First-principles data

RPBE gives a nanosheet of Hf1 Pt1 S4 an ionisation energy of 6.2 eV.

r²SCAN gives monoclinic Se4 Ti3 (space group C2/m) an E_form of -1.4 eV/atom.

SevenNet-0 (machine-learned potential) predicts that tetragonal Al2 Cu1 Ru1 (space group P4/mmm) has a bulk modulus K of 163 GPa.

MACE-MPA-0 (machine-learned potential) gives hexagonal Co1 Mo1 Ru2 (space group P-6m2) a bulk modulus K of 286 GPa.

GGA-PBEsol gives monoclinic ordered CoSi0.25Ge0.75 (space group Cm) an E_form of -0.4 eV/atom.

GFN1-xTB (tight binding) predicts that monoclinic ordered Ge0.5Si2.5N4 (space group Pm) has a CBM effective mass of 0.89 m_0.

PET-OMat-S (machine-learned potential) gives MgCu2-type ScAl2 a bulk modulus K of 88 GPa.

GLLB-SC gives a nanosheet of ordered Sn0.5Ge0.5Sb2Te4 (uniaxial strain εyy = +1.6%, y in-plane and ⊥ shortest lattice vector) (remark: doubtful: the k-points may have missed a band edge, or a crossing of bands) a calculated bandgap of 0.3 eV.

LDA gives cubic Al1 Cd1 (space group Fd-3m) a mean Fermi speed of 12.91 10⁵ m/s.

RPBE predicts that trigonal Cd2 Mg1 O6 Zn3 (space group P3m1) (remark: doubtful: it includes the strain energy of another functional's geometry) has an E_form of -1.3 eV/atom.

r²SCAN predicts that Nd2MnO4 (space group I4/mmm) (remark: doubtful) has an electronic density of states near the Fermi level (within about 0.2 eV) of 1.491 states/eV per atom and a near-EF spin polarization of 72.01 %.

vdW-DF predicts that rhombohedral Fe1 Ni2 Pt1 (space group R-3m) has a cell volume per atom of 13 Å³/atom.

r²SCAN gives trigonal As2 Ca1 Cd2 (space group P-3m1) a D_calc of 5.673 g/cm^3, a mean nearest-neighbor separation of 2.782 angstrom, a unit-cell parameter a of 4.412 angstrom, a lattice constant c of 7.202 angstrom and an average Cd-site bond length (4 nearest neighbors) of 2.747 angstrom. When As2 Ca1 Cd2 (P-3m1) is measured, the density is 5.74 g/cm³ (CaAl2Si2 type, X-ray density, X-ray diffraction) and a = 4.391, c = 7.184 Å (diffraction).

PET-OMat-S (machine-learned potential) gives rhombohedral ordered Ga0.5Al0.5P0.5Sb0.5 (space group R3m) (remark: without LO-TO splitting) a top zone-centre optical mode of 365 cm⁻¹.

r2SCAN+rVV10 predicts that Si7C9 (space group Pmm2) (at 0.5 GPa) has a cell volume per atom of 13 Å³/atom.

PBE0 gives rhombohedral Al1 S1 Se1 Tl1 (space group R3m) ((0001)-plane biaxial strain: +2.25%) (remark: doubtful: the step to a band edge, which was taken from another method's bands, may not hold here) a calculated direct band gap of 2.550 eV.

LDA predicts that Zn3S2Se (space group Cc) (-2.4% uniaxial strain along [100]) has a total energy per atom referenced to zero strain of 3.708 meV atom⁻¹ and a stress along the uniaxial loading direction (positive for tension) of -2.320 GPa.

PBE+D3(BJ) gives Mo2Se3Te (space group P3m1) (-3% biaxial strain in the (0001) plane) a cell volume per atom of 20 Å³/atom.

GGA-PBEsol gives hexagonal Ba2 Cu1 S3 (space group P-6) (keeping the Ba2CuSe3 lattice) a mean nearest-neighbor separation of 2.548 angstrom and an average distance from the S site to its first coordination shell of 2.237 angstrom.

GGA-PBEsol predicts that tetragonal Cu1 O3 Pt2 (space group I4/mmm) has an electronic density of states near the Fermi level (within about 0.2 eV) of 0.582 states/eV per atom.

GGA-PBEsol gives Ba2BiVO6 (space group I4/m) an E_form of -2.4 eV/atom.

PET-OMat-S (machine-learned potential) gives h-TiAl2 (+2.4% strain applied along the [100] axis) a total energy per atom referenced to zero strain of 4.094 meV atom⁻¹ and a stress along the uniaxial loading direction (positive for tension) of 3.414 GPa.

r²SCAN gives hexagonal La1 Zn2 (space group P6/mmm) an electronic density of states near the Fermi level (within about 0.2 eV) of 1.004 states/eV per atom and a mean Fermi speed of 3.307 10⁵ m/s.

GGA-PBEsol predicts that orthorhombic As3 Ga1 In2 (space group Imm2) has an E_form of -0.2 eV/atom.